We ran DFT (PBEsol) on AgP2 (silver diphosphide) in P2_1/c (biaxially strained by +1% in the (001) plane) and found that its longest distance from Ag to its first shell of neighbours is 2.799 Å and its strain normal to the (001) plane is -1.158 %.

When Hf2 Ta1 in P-3m1 is calculated with DFT (PBE), the lattice constant a is 3.104 Å, the lattice constant c is 15.20 Å, the density is 14.09 g/cm³ and the mean distance to the nearest neighbour is 3.059 Å.

When Cd1 Hg1 S4 Zn2 in P3m1 (under 2 GPa pressure) is calculated with Stillinger-Weber (force field), the volume is 21.7 Å³ per atom.

We ran Stillinger-Weber (force field) on ordered HgS0.8Te0.2 in I-4m2 (biaxially strained by +2% in the (100) plane) and found that its volume is 27.1 Å³ per atom.

We ran SevenNet-0 (machine-learned potential) on MnS (manganese sulfide) in Cmc2_1 (uniaxial strain ε = +1% along [001]) (remark: doubtful) and found that its energy relative to the unstrained cell is 0.286 meV/atom and its uniaxial stress, positive in tension is 0.422 GPa.

When B2 Ba1 S4 in Cc ((100) biaxial strain, ε∥ = +2.4%, ε⊥ = 0) is calculated with PBEsol+D3, the calculated smallest direct gap is 2.537 eV.

When S2 Se2 Sn1 V1 in P3m1 (uniaxial strain ε = -4.5% along [1-100]) is calculated with PBE+D3(BJ), the net moment is 0.18 μB per atom.

When BAlP2 in P-4m2 is calculated with PET-OMat-S (machine-learned potential), the lowest optical phonon at the zone centre (negative if imaginary) is 201.5 cm⁻¹.

In experiments on Ag (P63/mmc), the volume is 17.81 Å³/atom (diffraction). When hcp silver is calculated with GFN1-xTB (tight binding), the volume is 18.9 Å³ per atom.

When C3 Pb2 Si3 Sn2 in R3m is calculated with SevenNet-0 (machine-learned potential), the energy of formation is 0.32 eV per atom.

When Cu2 Ga1 In1 O4 in P2/m is calculated with DFT (PBE), the lowest optical phonon at the zone centre (negative if imaginary) is 56.55 cm⁻¹.

When YBO3 (yttrium borate) in Pm-3m is calculated with DFT (PBE), the hole mass (harmonic mean over directions) is 0.714 m_e.

We ran r2SCAN meta-GGA on MoW3 in Ama2 (remark: doubtful) and found that its density of states within about 0.2 eV of the Fermi level is 0.374 states/eV per atom.

When Mo2 Si8 Ta1 W1 in I-4m2 (biaxially strained by +3% in the (001) plane) is calculated with r2SCAN meta-GGA (remark: doubtful: the average over energy may be far from the value at the Fermi level itself, and can even change the other way), the density of states within about 0.4 eV of the Fermi level is 0.242 states/eV per atom.

We ran MACE-MPA-0 (machine-learned potential) on Ge1 O8 Si1 Zr2 in I-4m2 and found that its volume is 11.8 Å³ per atom.

We ran DFT-LDA on Co2 Li1 O2 S2 in Cm (biaxially strained by +2.4% in the (001) plane) and found that its calculated band gap is 0.00 eV.

We ran DFT (PBEsol) on Au1 Hf3 Zn2 in P-3m1 (uniaxial strain ε = +3% along [0001]) and found that its density of states within about 0.2 eV of the Fermi level is 0.884 states/eV per atom, its energy relative to the unstrained cell is 5.200 meV/atom and its uniaxial stress, positive in tension is 3.176 GPa.

We ran DFT (PBEsol) on Pd3 Pt1 S4 Se4 in P-1 (biaxially strained by +1.5% in the (001) plane) and found that its volume is 19.9 Å³ per atom.

When As2 Ga3 P1 in P3m1 ((0001) biaxial strain, ε∥ = +1.5%, ε⊥ = 0) is calculated with PET-MAD-S 1.6 (machine-learned potential) (remark: without LO-TO splitting), the top optical phonon is 342 cm⁻¹.

We ran revTPSS on C1 N1 Nb1 Ta1 in R3m and found that its density of states within about 0.2 eV of the Fermi level is 0.291 states/eV per atom and its mean Fermi velocity is 7.872 10⁵ m/s.

Experimentally, SiC (F-43m) has a smallest direct gap of 6.0 eV (cubic, 300 K). We ran MS2 on 3C-SiC in F-43m and found that its calculated smallest direct gap is 4.878 eV.

When Ge1 Si1 Ti1 Zr1 in Pmmm is calculated with DFT (PBEsol), the energy of formation is -0.59 eV per atom.

When Li2NbOF5 in P31 is calculated with SevenNet-l3i5+D3(BJ) (machine-learned potential), the energy of formation is -3.00 eV per atom.

We ran PW91 on B2 AlRu in Pm-3m and found that its density of states within about 0.2 eV of the Fermi level is 0.743 states/eV per atom and its mean Fermi velocity is 5.912 10⁵ m/s.

We ran LAK on Cu2 Hf1 Si4 Y1 in P4mm and found that its density of states within about 0.2 eV of the Fermi level is 0.390 states/eV per atom.

When Mg1 O3 Zn2 in Cmc2_1 (biaxially strained by -2% in the (010) plane) is calculated with PET-OMAD-S+D3(BJ) (machine-learned potential), the volume is 11.4 Å³ per atom.

We ran DFT (PBE) on Al2 Bi1 La1 O6 in I-42m (remark: doubtful) and found that its hole mass (harmonic mean over directions) is 1.316 m_e.

We ran HSE06@PBE on Mg1 O6 Y2 Zr1 in P2_1/c and found that its calculated band gap is 5.94 eV.

When BiInO3 (bismuth indate) in Pnma (biaxially strained by +3% in the (001) plane) is calculated with WC, the calculated smallest direct gap is 2.239 eV.

When N8 V1 W7 in P3m1 (uniaxial strain ε = +0.75% along [0001]) is calculated with DFT (PBEsol), the volume is 9.9 Å³ per atom.

When C4 Ta2 Ti1 V1 in P2/m (biaxially strained by -1% in the (010) plane) is calculated with DFT (PBEsol), the longest distance from Ta to its first shell of neighbours is 2.199 Å and the strain normal to the (010) plane is 0.583 %.

When C4 Ge1 Pb5 in Imm2 is calculated with r2SCAN meta-GGA, the energy of formation is 1.21 eV per atom.